formula	symmetry	functional	result	experiment
tetragonal HfZrTiN3	#107	PET-OMAD-S (machine-learned potential)	elastic stiffness c44 114.8 GPa; Poisson's ratio ν_H in the Hill approximation 0.251; polycrystalline longitudinal elastic wave velocity v_l 7.012 km/s; transverse wave speed c_T in a polycrystalline solid 4.042 km/s; elastic-constant Debye temperature T_D 602.1 K	-
magnesite (MgCO3)	R-3c	GGA-PBEsol	elastic stiffness c44 56.17 GPa; ω_max(Γ) of the simulation cell 1448 cm⁻¹; Poisson's ratio ν_H in the Hill approximation 0.253; polycrystalline longitudinal elastic wave velocity v_l 8.215 km/s; transverse wave speed c_T in a polycrystalline solid 4.724 km/s; elastic-constant Debye temperature T_D 743.2 K	C44 = 54.8 GPa (magnesite, 298 K), Poisson's ratio = 0.251 (calcite type, 298 K, Hill average of single-crystal stiffnesses, ultrasonic pulse), longitudinal speed of sound = 8.2 km/s (magnesite), transverse speed of sound = 4.75 km/s (magnesite), Debye temperature = 746.8 K (single crystal, 298 K, from elastic constants, Hill average from single-crystal elastic constants, ultrasonic pulse)
tetragonal Ga2AlPN2	#119	PET-OMat-S (machine-learned potential)	elastic stiffness c44 83.70 GPa; Poisson's ratio ν_H in the Hill approximation 0.268; Vickers hardness (empirical model) 10.58 GPa; polycrystalline longitudinal elastic wave velocity v_l 7.029 km/s; transverse wave speed c_T in a polycrystalline solid 3.956 km/s; elastic-constant Debye temperature T_D 544.5 K	-
cubic Li3Au	#225	GGA-PBEsol	elastic stiffness c44 28.84 GPa; Poisson's ratio ν_H in the Hill approximation 0.367	-
trigonal ScGaAlN3	#156	PET-OMAD-S (machine-learned potential)	elastic stiffness c44 120.5 GPa; Poisson's ratio ν_H in the Hill approximation 0.241; polycrystalline longitudinal elastic wave velocity v_l 8.840 km/s; transverse wave speed c_T in a polycrystalline solid 5.165 km/s; elastic-constant Debye temperature T_D 801.6 K	-
ZrPtGe	F-43m	LDA	elastic stiffness c44 81.93 GPa; Poisson's ratio ν_H in the Hill approximation 0.322; polycrystalline longitudinal elastic wave velocity v_l 4.924 km/s; transverse wave speed c_T in a polycrystalline solid 2.521 km/s; elastic-constant Debye temperature T_D 316.5 K	-
tetragonal SnGe4C	#119	PET-OMAD-S (machine-learned potential)	elastic stiffness c44 35.20 GPa; Poisson's ratio ν_H in the Hill approximation 0.323; Vickers hardness (empirical model) 4.757 GPa; polycrystalline longitudinal elastic wave velocity v_l 4.585 km/s; transverse wave speed c_T in a polycrystalline solid 2.343 km/s; elastic-constant Debye temperature T_D 286.4 K	-
wurtzite zinc telluride	#186	PET-OMAD-S (machine-learned potential)	elastic stiffness c44 19.92 GPa; Poisson's ratio ν_H in the Hill approximation 0.292; polycrystalline longitudinal elastic wave velocity v_l 3.723 km/s; transverse wave speed c_T in a polycrystalline solid 2.016 km/s; elastic-constant Debye temperature T_D 220.5 K	ZnTe (F-43m): Poisson's ratio = 0.3 (isotropic average of measured elastic constants), longitudinal speed of sound = 3.8 km/s (298 K), Debye temperature = 219.3 K (calorimetric, extrapolated to 0 K)